HfWO₅ (space group Pmn2₁) (uniaxial strain ∥ [100]: -0.5%) was studied in RPBE, where its strain-induced change in total energy equals 0.242 meV per atom and its uniaxial stress σ (positive in tension) equals -1.089 GPa.

Within DFT-PBEsol, hexagonal Gd₂O₃ (space group P3̄m1) is found to have a mean atomic volume of 13.9 A^3/atom. Experiment gives Gd2O3 (Ia-3) a volume of 15.70 Å³/atom (diffraction).

Within DFT-PBE, Zn₄OsN₄ (space group P4̄3m) (remark: doubtful: it includes the strain energy of another functional's geometry) is found to have a heat of formation of 0.55 eV atom⁻¹.

Within WC, TlI (space group Fm-3m) (+1% biaxial strain in the (001) plane) is found to have a strain-induced change in total energy of 1.505 meV per atom and a half-trace of the in-plane stress tensor (compression negative) of 0.575 GPa.

Within DFT-HSE06, ilmenite-type MnNiO₃ (space group R3̄) (uniaxial strain ∥ [11̄00]: +4.5%) (remark: not the ground state) is found to have a calculated band-gap energy of 2.16 eV. Experiment gives MnNiO3 (rhombohedral, R-3) a band gap of 2.2 eV (nanostructure, UV-visible absorption).

Within rev-vdW-DF2, In2TeSe (space group P-6m2) (+1.5% biaxial strain in the (0001) plane) is found to have a strain-induced change in total energy of 2.801 meV per atom and a half-trace of the in-plane stress tensor (compression negative) of 0.894 GPa.

NaCl-type ScP was studied in DFT-PBEsol, where its density equals 3.479 g/cm³, its mean nearest-neighbour distance equals 2.627 Å, its a equals 5.253 Å and its mean bond length between the Sc site and its 6 nearest neighbours equals 2.627 Å. As measured, it has a density of 3.365 g/cm³ (NaCl type, powder, x-ray density) and a = 5.309 Å (NaCl type, 298 K).

Within PET-OMAD-S (machine-learned potential), HfPtGe₂ (space group Pmn2₁) (ε_biax = -2% in the (001) plane) is found to have a strain-induced change in total energy of 6.673 meV per atom and a half-trace of the in-plane stress tensor (compression negative) of -3.133 GPa.